{"formula": "Sn2S3Te", "sg": "P3m1", "case": "neutral S vacancy (site 2 of 3), 24-atom cell, from the pure elements", "xc": "PBE+D3(BJ)", "defect formation energy [eV]": 1.30}
{"formula": "B1 HfN", "case": "(001) face, 9.1-Å-thick slab", "xc": "DFT (PBEsol)", "mean distance to the nearest neighbour [Å]": 2.172, "distance between the film's outermost nuclei [Å]": 6.819, "shortest distance between two atoms [Å]": 2.096}
{"formula": "WMo3Si8", "sg": "C2/m, monoclinic", "case": "neutral vacant Si site (Va_Si) (site 2 of 4), 36 atoms/cell", "xc": "r2SCAN meta-GGA", "density of states within about 0.4 eV of the Fermi level [states/eV per atom]": 0.304}
{"formula": "Ga3AlN3P", "sg": "P3m1, trigonal", "case": "Si dopant on a Ga site (Si_Ga) (site 1 of 3), 16.7% Si substitution", "xc": "DFT (PBEsol)", "lattice constant a [Å]": 3.313, "lattice constant c [Å]": 11.00, "mean distance from the doped site to its 3 nearest neighbours [Å]": 1.978, "change in volume per atom [%]": -0.975}
{"formula": "phenacite-type Ge3N4", "case": "(0001) face, 7.8-Å-thick slab", "xc": "DFT (PBEsol)", "ionization potential [eV]": 5.85}
{"formula": "Sc2In3AlN6", "case": "(010) film, about 10 Å thick (on the ordered crystal's own axes), with P for the outermost N", "xc": "HSE03", "calculated band gap [eV]": 0.00}
{"formula": "Si5GeN8", "sg": "Pm", "xc": "MACE-MPA-0 (machine-learned potential)", "energy of formation [eV per atom]": -0.98}
{"formula": "Ta3NbS8", "sg": "C2/m, monoclinic", "case": "P dopant on a S site (P_S) (site 3 of 4), 12.5% P substitution", "xc": "PBE+D3(BJ)", "density of states within about 0.4 eV of the Fermi level [states/eV per atom]": 0.430}
{"formula": "LaGaSe3", "sg": "R3c, rhombohedral", "xc": "DFT (PBE)", "volume [Å³ per atom]": 32.5}
{"formula": "zincblende CdTe", "sg": "F-43m, cubic", "case": "Ga dopant on a Cd site (Ga_Cd), substituted fraction x = 1/16", "xc": "PET-OMAD-S (machine-learned potential)", "substitution energy [eV]": 0.48}
{"formula": "Ti3CN2", "sg": "P-3m1, trigonal", "case": "neutral interstitial H (H_i), 48-atom supercell, referenced to the pure elements", "xc": "r²SCAN+rVV10", "remark": "doubtful: it includes the strain energy of another functional's geometry", "defect formation energy [eV]": 1.73}
{"formula": "TaN", "sg": "P63/mmc, hexagonal", "lab value": "a = 3.048, c = 4.918 Å (diffraction); TaN (ε, hexagonal, P-62m): density 13800 kg/m³", "xc": "DFT (PBEsol)", "lattice constant a [Å]": 2.891, "lattice constant c [Å]": 5.868, "density [g/cm³]": 15.24, "mean distance to the nearest neighbour [Å]": 2.222, "shortest distance between two atoms [Å]": 2.222}
{"formula": "Ga3P2As", "sg": "Imm2, orthorhombic", "case": "(010) face, 11.8-Å-thick slab", "xc": "PET-OMat-S (machine-learned potential)", "surface energy [J/m²]": 0.73}
{"formula": "SnSeS", "sg": "P1, triclinic", "case": "2D sheet, 2L", "lab value": "SnSeS (alloy, P-3m1): band gap 1.59 eV (nanostructure, diffuse reflectance)", "xc": "HSE06@PBE", "calculated band gap [eV]": 1.72}
{"formula": "SnS2", "case": "neutral vacant S site (Va_S) in a sheet, 36 atoms/cell", "xc": "DFT (PBE)", "remark": "doubtful", "ionization potential [eV]": 6.01}
{"formula": "Pd2GeSi", "sg": "Pmn21", "case": "(100) surface, 5.2 Å film", "xc": "PET-OMAD-S (machine-learned potential)", "surface energy [J/m²]": 1.36}